Computed values

DFT-PBEsol run on NbCu [No. 187] finished: formation energy = 0.23 eV per atom
PW91 run on InGa2N2As [No. 156] finished: density of states within about 0.2 eV of the Fermi level = 0.120 states/eV per atom
revPBE run on NaBiRu2O6 [No. 123] finished: density of states within about 0.2 eV of the Fermi level = 0.527 states/eV per atom
DFT-r2SCAN run on NiIn2O4 spinel finished: density of states within about 0.4 eV of the Fermi level = 0.456 states/eV per atom, spin polarisation near the Fermi level = -98.94 %, largest spin moment on one atom = 1.607 μB
DFT-r2SCAN run on BaSrTi2O6 [No. 107] finished: calculated band gap = 2.23 eV; vs measured: BaSrTi2O6 (alloy, Pm-3m): band gap = 3.46 eV (film, optical absorption edge)
DFT-PBE run on AlNbO4 [No. 65], +0.8% biaxial strain in the (010) plane (remark: without LO-TO splitting) finished: highest zone-center phonon = 783 cm⁻¹
PET-OMAD-S (machine-learned potential) run on Ca2CdSb [No. 38] finished: shear modulus (Hill average) = 21.71 GPa, Young's modulus (Hill average) = 54.79 GPa, Poisson's ratio (Hill average) = 0.262, longitudinal speed of sound in a polycrystal = 3.854 km/s, transverse speed of sound in a polycrystal = 2.189 km/s, elastic Debye temperature = 236.4 K
GFN1-xTB (tight binding) run on W3MoS4Se4 [No. 156], -1.2% uniaxial strain along [1-100] finished: calculated smallest direct gap = 1.716 eV
optB88-vdW run on YScGaN3 [No. 156] finished: hole mass (harmonic mean over directions) = 0.643 m_e
DFT-PBE run on ordered Ta0.5Nb0.5N [No. 25], +1.2% biaxial strain in the (100) plane finished: density of states within about 0.4 eV of the Fermi level = 0.094 states/eV per atom, energy relative to the unstrained cell = 7.072 meV/atom, mean in-plane stress, positive in tension = 8.615 GPa
DFT-PBEsol run on Ni3Ag2Cu3Pd4 [No. 156] finished: formation energy = 0.06 eV per atom
rigid-ion Morse (force field) run on Sr2ZrTiO6 [No. 38] (remark: doubtful) finished: volume = 13.3 Å³ per atom